According to DFT (PBE), a Cu2NiCo3(100) slab [C2/m] (4.1 Å film) has an E_vac − EF of 4.91 eV.
According to WC, a CuSrO2(001) slab [Cmcm] (6.0 Å film) has an E_vac − EF of 3.15 eV.
According to DFT (LDA), a nanosheet of HfNbSe2Te2 [P2/m] (2 layers) has an E_vac − EF of 4.98 eV.
When SiC (4H, P63mc) is measured, the work function is 4.5 eV. According to DFT (PBE), the (10-10) surface of SiC [P63/mmc] (12.4 Å film) has an E_vac − EF of 5.88 eV.
According to DFT (LDA), a PbAu2P2(110) slab [Cmcm] (6.4 Å film) has an E_vac − EF of 4.81 eV.
According to WC, an ordered Sn0.75Ge0.25(001) slab [C2/c] (7.9 Å film) has an E_vac − EF of 4.09 eV.
At the DFT (PBE) level, the (010) surface of La2GaAl2As [Imm2] (8.7 Å film) shows an E_vac − EF of 3.14 eV.
At the DFT (PBEsol) level, the (001) surface of Pt2Mo-type VNi2 [Immm] (11.3 Å film) shows an E_vac − EF of 4.99 eV.
According to DFT (PBE), a (110) surface slab of Li (about 10 Å thick, with Na for the outermost Li) has an E_vac − EF of 3.12 eV.
At the DFT (PBE) level, an AuCoSi4(11-20) slab [R-3m] (3.9 Å film) shows an E_vac − EF of 4.72 eV.
According to DFT (LDA), a CdLi(110) slab [Fd-3m] (9.2 Å film) has an E_vac − EF of 4.16 eV.
According to DFT (PBEsol), a W4Nb(110) slab [I4/mmm] (6.7 Å film) has an E_vac − EF of 4.81 eV.
According to DFT (PBEsol), a (110) surface slab of In (about 10 Å thick, with Ag for the outermost In) has an E_vac − EF of 4.26 eV.
At the DFT (PBE) level, a (001) film of TiC (about 9 Å thick, with Hf for the outermost Ti) shows an E_vac − EF of 3.89 eV.
According to DFT (LDA), a CrB-type NiB(001) slab (5.9 Å film) has an E_vac − EF of 5.50 eV.
At the DFT (LDA) level, a Cu3Ti-type SnCu3(100) slab (6.4 Å film) shows an E_vac − EF of 4.73 eV.
As measured, the (001) surface of Mo (Im-3m) has a work function of 4.4 eV (single crystal, (001) face). At the DFT (r2SCAN) level, a Mo(001) slab (7.8 Å film) shows an E_vac − EF of 3.90 eV.
At the DFT (PBEsol) level, a NiTiZrSi3(010) slab [Amm2] (7.4 Å film) shows an E_vac − EF of 4.34 eV.
According to rVV10, a NiPtSi2(100) slab [Pmn21] (3.5 Å film) has an E_vac − EF of 4.65 eV.
According to revPBE, the (001) surface of K2PdF4 [I4/mmm] (6.4 Å film) has an E_vac − EF of 2.97 eV.
At the DFT (PBE) level, an Al2CuRu(110) slab [Cmme] (6.4 Å film) shows an E_vac − EF of 4.66 eV.
At the DFT (PBEsol) level, a VHfO4(010) slab [Cmmm] (13.2 Å film) shows an E_vac − EF of 5.08 eV.
At the DFT (LDA) level, a (10-10) surface slab of MoC (about 10 Å thick, with P for the outermost C) shows an E_vac − EF of 5.28 eV.
According to rev-vdW-DF2, an AlGa2NAs2(100) slab [I-4m2] (5.7 Å film) has an E_vac − EF of 4.84 eV.
According to optB88-vdW, a TeSe(110) slab [P4/mmm] (17.2 Å film) has an E_vac − EF of 4.97 eV.
At the DFT (PBE) level, a MgCa(11-20) slab [R-3m] (14.8 Å film) shows an E_vac − EF of 2.73 eV.
At the optB86b-vdW level, a nanosheet of YCBr [C2/m] (2 layers) shows an E_vac − EF of 4.69 eV.
At the DFT (PBEsol) level, the (110) surface of CoNiAl2 [P4/mmm] (6.0 Å film) shows an E_vac − EF of 4.87 eV.
According to WC, a Sn2AgLi2(001) slab [I41/amd] (14.9 Å film) has an E_vac − EF of 3.92 eV.
At the DFT (PBEsol) level, a nanosheet of HfSTe (remark: doubtful) shows an E_vac − EF of 4.69 eV.
In the lab, Be (P63/mmc) shows a work function of 4.98 eV. At the DFT (r2SCAN) level, a Be(11-20) slab [P63/mmc] (13.6 Å film) shows an E_vac − EF of 3.87 eV.
Experimentally, FeLaSi (P4/nmm) has a work function of 3.2 eV (powder). At the DFT (PBEsol) level, a FeLaSi(100) slab [P4/nmm] (8.1 Å film) shows an E_vac − EF of 3.27 eV.